WMo3S8 (P-6m2); r2SCAN; computed largest gap near EF 0.894 eV; computed energy of the lowest unoccupied state relative to the highest occupied state 0.894 eV
LiNbO3-type lithium tantalate; PBEsol; computed largest gap near EF 3.636 eV; computed energy of the lowest unoccupied state relative to the highest occupied state 3.636 eV [measured: band gap = 4.6 eV]
Ge6Si (C2/m); PBE0; computed largest gap near EF 1.691 eV; computed energy of the lowest unoccupied state relative to the highest occupied state 1.691 eV
Ba2ZrTiO6 (Fm-3m); PBE0; computed largest gap near EF 4.662 eV; computed energy of the lowest unoccupied state relative to the highest occupied state 4.662 eV [measured: Ba2ZrTiO6 (alloy, Pm-3m): band gap = 3.3 eV (diffuse reflectance)]
SiP (silicon phosphide), two-dimensional crystal; optB88-vdW; computed largest gap near EF 2.030 eV; computed energy of the lowest unoccupied state relative to the highest occupied state 2.030 eV
GaAl3N4 (Pm); LDA; computed largest gap near EF 3.422 eV; computed energy of the lowest unoccupied state relative to the highest occupied state 3.422 eV [measured: Al0.75Ga0.25N (alloy, wurtzite, P63mc): band gap = 5.25 eV (film, 300 K, deep-UV photoluminescence)]
CdInAlO4 (R3m), neutral O vacancy (site 2 of 4), 28-atom cell; PBE; computed largest gap near EF 0.386 eV; computed energy of the lowest unoccupied state relative to the highest occupied state 0.047 eV
Mo2SSe3 (P3m1), neutral native S interstitial, 24-atom cell; HSE06; computed largest gap near EF 0.731 eV; computed energy of the lowest unoccupied state relative to the highest occupied state 0.731 eV
CaMgAsBr (Pmm2); HSE06; computed largest gap near EF 1.752 eV; computed energy of the lowest unoccupied state relative to the highest occupied state 1.752 eV
InAl2P3 (Pmm2), neutral P vacancy (site 4 of 4), 24-atom cell; PBE0 (remark: doubtful: a missing or small moment may come from starting with too little spin, or none); computed largest gap near EF 1.251 eV; computed energy of the lowest unoccupied state relative to the highest occupied state 0.000 eV; total magnetization of the cell 0.000 μB; maximum local spin moment 0.000 μB
InAlP2 (P3m1), Sn-for-Al substitution (site 1 of 2), 1 in 8; PBE; computed largest gap near EF 0.386 eV; computed energy of the lowest unoccupied state relative to the highest occupied state 0.000 eV [measured: In0.5Al0.5P (zincblende random alloy, F-43m): smallest direct gap = 2.6 eV (film, low-temperature optical absorption)]
La3YO6 (P3m1); HSE06@PBE; computed largest gap near EF 5.711 eV; computed energy of the lowest unoccupied state relative to the highest occupied state 5.711 eV
In3GaO6 (R3), W-for-In substitution (site 3 of 3), 1 in 12; LDA (remark: doubtful: the moment doesn't fit the electron count, so bands are partly filled on this k-mesh); computed largest gap near EF 1.415 eV; computed energy of the lowest unoccupied state relative to the highest occupied state 0.000 eV
W3MoSe8 (P-6m2), Cr-for-W substitution (site 2 of 2), 1 in 9; r2SCAN+rVV10 (remark: doubtful); computed largest gap near EF 0.753 eV; computed energy of the lowest unoccupied state relative to the highest occupied state 0.753 eV
Ba2HfZrO6 (P4/mmm); LDA; computed largest gap near EF 3.144 eV; computed energy of the lowest unoccupied state relative to the highest occupied state 3.144 eV
In3Ga3Al2N8 (P3m1); HSE06@PBE; computed largest gap near EF 1.463 eV; computed energy of the lowest unoccupied state relative to the highest occupied state 1.463 eV
rock-salt barium sulfide; HSE06; computed largest gap near EF 3.008 eV; computed energy of the lowest unoccupied state relative to the highest occupied state 3.008 eV [measured: optical gap = 3.88 eV (at an unstated temperature)]
W4S5Se3 (P1); r2SCAN+rVV10; computed largest gap near EF 0.954 eV; computed energy of the lowest unoccupied state relative to the highest occupied state 0.954 eV
CdZn2S3 (P3m1), Cu-for-Cd substitution (site 2 of 2), 1 in 6; LDA; computed largest gap near EF 1.152 eV; computed energy of the lowest unoccupied state relative to the highest occupied state 0.000 eV
hafnon (hafnium silicate); HSE06@PBE; computed largest gap near EF 7.257 eV; computed energy of the lowest unoccupied state relative to the highest occupied state 7.257 eV [measured: HfSiO4 (amorphous): band gap = 6.0 eV]
GeBi3SbTe7 (P3m1), neutral O interstitial, 36-atom cell; HSE06@PBE; computed largest gap near EF 0.668 eV; computed energy of the lowest unoccupied state relative to the highest occupied state 0.668 eV
TiSiC2 (P3m1); PBE; computed largest gap near EF 1.041 eV; computed energy of the lowest unoccupied state relative to the highest occupied state 1.041 eV
alpha-cristobalite silica (P41212), Bi-for-Si substitution, 1 in 8; PBE0@PBE; computed largest gap near EF 4.241 eV; computed energy of the lowest unoccupied state relative to the highest occupied state 2.372 eV; total magnetization of the cell 1 μB; maximum local spin moment 0.177 μB [measured: undoped SiO2 (phase not stated): band gap = 9.2 eV]
Hf5S6Se4 (P3m1); HSE06@PBE; computed largest gap near EF 0.887 eV; computed energy of the lowest unoccupied state relative to the highest occupied state 0.887 eV [measured: HfS1.2Se0.8 (alloy, CdI2-type layered hexagonal, P-3m1): band gap = 1.66 eV (300 K, optical absorption)]
ZnAl2O4 (zinc aluminate) (Cmcm), In-for-Zn substitution, 1 in 6; PBEsol; computed largest gap near EF 2.997 eV; computed energy of the lowest unoccupied state relative to the highest occupied state 0.000 eV
InS (indium monosulfide) (Pnnm), Pb-for-In substitution, 6.25% Pb; LDA; computed largest gap near EF 0.378 eV; computed energy of the lowest unoccupied state relative to the highest occupied state 0.000 eV [measured: undoped InS (orthorhombic, Pnnm): band gap = 1.9 eV]
GeBiSb3Se7 (P3m1), neutral Se vacancy (site 5 of 7), 36-atom cell; HSE06 (remark: doubtful: the step to a band edge, which was taken from another method's bands, may not hold here); computed largest gap near EF 0.738 eV; computed energy of the lowest unoccupied state relative to the highest occupied state 0.738 eV
Ga4P3As (P-4m2), neutral P vacancy (site 2 of 2), 32-atom cell; PBE; computed largest gap near EF 0.443 eV; computed energy of the lowest unoccupied state relative to the highest occupied state 0.000 eV [measured: GaP0.75As0.25 (alloy, F-43m): band gap = 2.12 eV (300 K, indirect, single-crystal epitaxial film, optical measurement)]
tetragonal barium peroxide (I4/mmm), F-for-O substitution, 25% F; r2SCAN+D3(BJ); computed largest gap near EF 1.304 eV; computed energy of the lowest unoccupied state relative to the highest occupied state 0.921 eV
Ge2SnSiO8 (Immm); HSE06@PBE; computed largest gap near EF 3.824 eV; computed energy of the lowest unoccupied state relative to the highest occupied state 3.824 eV
WMoO4 (P-6m2), Sb-for-W substitution, 1 in 4; PBE0; computed largest gap near EF 0.604 eV; computed energy of the lowest unoccupied state relative to the highest occupied state 0.604 eV; total magnetization of the cell 0.999 μB; maximum local spin moment 0.112 μB
PdS2 (palladium disulfide), neutral Pd vacancy in a sheet, 24-atom cell; vdW-DF2; computed largest gap near EF 0.752 eV; computed energy of the lowest unoccupied state relative to the highest occupied state 0.000 eV